{"formula": "D03 Fe3Ga", "case": "under 4 GPa", "xc": "DFT (LDA)", "magnetic moment [Bohr magnetons per atom]": 1.34}
{"formula": "Cu2PbO2", "sg": "C2/c", "xc": "DFT-PBEsol", "formation energy [eV atom⁻¹]": -0.69}
{"formula": "Tl2Ga2AlSb5", "sg": "R3m", "xc": "DFT-PBEsol", "remark": "without LO-TO splitting", "maximum zone-center phonon frequency (no LO-TO splitting) [cm^-1]": 304}
{"formula": "α-ZnP2", "sg": "P43212", "case": "uniaxial ε_[001] = -2.25%, ε⊥ = 0", "xc": "DFT-PBEsol", "calculated VBM–CBM gap [eV]": 1.22, "experiment": "unstrained ZnP2 (P43212): band gap 2.1 eV (single crystal, indirect gap)"}